DFT results

1. RePtS2Te2 (Imm2): PET-OMat-S (machine-learned potential) volume per atom 24.4 A^3/atom
2. ScTaMn<sub>4</sub> (P-6m2), +0.8% biaxial strain in the (0001) plane: PET-OMat-S (machine-learned potential) volume per atom 13.5 A^3/atom
3. HfV<sub>3</sub>O<sub>8</sub> (C222): DFT (r2SCAN) volume per atom 11.5 A^3/atom
4. MoW<sub>3</sub> (Fm-3m): DFT (PBE) volume per atom 16.0 A^3/atom
5. O3-NaCoO<sub>2</sub> (R-3m), -3% uniaxial strain along [0001]: PET-MAD-S 1.6 (machine-learned potential) volume per atom 9.1 A^3/atom
6. WMoS<sub>2</sub>Se<sub>2</sub> (P3m1), -2% uniaxial strain along [11-20]: PBE+D3(BJ) volume per atom 18.3 A^3/atom
7. ZrPtS<sub>4</sub> (P2/m), -3% biaxial strain in the (100) plane: PBE+D3(BJ) volume per atom 18.9 A^3/atom
8. Zr2TiVSi4 (Pmm2), at 12 GPa: AM05 volume per atom 14.7 A^3/atom
9. RuNiGeSi (Pm): DFT (PBE) volume per atom 13.7 A^3/atom
10. Li<sub>3</sub>Mn<sub>2</sub>FeO<sub>6</sub> (C2/m): PBE+U volume per atom 9.4 A^3/atom
11. ScPb<sub>2</sub>TaSe<sub>6</sub> (Fm-3m): DFT (PBEsol) volume per atom 25.9 A^3/atom
12. SbTaAs2I2 (P-6m2): PBE+D3(BJ) volume per atom 28.1 A^3/atom
13. Ca<sub>2</sub>SbCl (P3m1): DFT (LDA) volume per atom 31.8 A^3/atom
14. PdNi<sub>3</sub>In<sub>2</sub> (P-6m2): PET-OMat-S (machine-learned potential) volume per atom 16.6 A^3/atom
15. AgAsSe2 (R-3m): DFT (PBE) volume per atom 22.0 A^3/atom; vs experimental value: volume 22.54 Å³/atom (diffraction)
16. Li<sub>4</sub>AuInGe<sub>2</sub> (R-3m): DFT (PBE) volume per atom 16.3 A^3/atom
17. SnAl<sub>2</sub> (Immm): DFT (PBE) volume per atom 20.8 A^3/atom
18. GaAl4P5 (Imm2): DFT (PBEsol) volume per atom 20.4 A^3/atom
19. Co<sub>4</sub>HfZrSi<sub>4</sub> (C2/m), +1% biaxial strain in the (100) plane: DFT (PBE) volume per atom 13.6 A^3/atom
20. Sn<sub>2</sub>STe (Cm), -3% uniaxial strain along [100]: PW91 volume per atom 28.8 A^3/atom
21. In<sub>4</sub>AlGaSe<sub>3</sub>S<sub>3</sub> (Cm), +2% biaxial strain in the (001) plane: PBE+D3(BJ) volume per atom 23.5 A^3/atom
22. Mn3Ir (P63/mmc), +0.8% biaxial strain in the (11-20) plane: DFT (PBEsol) volume per atom 11.4 A^3/atom
23. HfZrS<sub>4</sub> (P-3m1), +4.5% biaxial strain in the (0001) plane: r²SCAN+rVV10 volume per atom 24.0 A^3/atom
24. Ta<sub>3</sub>Mn<sub>3</sub>Sb<sub>2</sub> (Pmm2), -1.2% biaxial strain in the (010) plane: DFT (PBE) volume per atom 16.4 A^3/atom
25. Gd<sub>2</sub>O<sub>2</sub>Te (I4/mmm): PET-OMat-S (machine-learned potential) volume per atom 20.0 A^3/atom; vs experimental value: volume 19.67 Å³/atom (diffraction)
26. SrPbHfTiO<sub>6</sub> (I-4): DFT (LDA) volume per atom 12.4 A^3/atom
27. PbSnS<sub>2</sub> (R-3m): AM05 volume per atom 24.8 A^3/atom
28. InAlP<sub>2</sub> (P-6m2): PET-OMat-S (machine-learned potential) volume per atom 22.7 A^3/atom
29. Li<sub>2</sub>NbBiO<sub>6</sub> (R3), R3 order with 54% unlike pairs: DFT (PBE) volume per atom 12.4 A^3/atom
30. GeSi<sub>4</sub> (C2): PET-OMat-S (machine-learned potential) volume per atom 21.0 A^3/atom
31. PtSi (P2<sub>1</sub>3): DFT (PBE) volume per atom 15.2 A^3/atom; vs experimental value: PtSi (Pnma): volume 14.79 Å³/atom (diffraction)
32. SnZr3SSe7 (P3m1): GFN1-xTB (tight binding) (remark: doubtful: it relaxed to a cell whose proportions differ from the given one's by over 8%) volume per atom 22.9 A^3/atom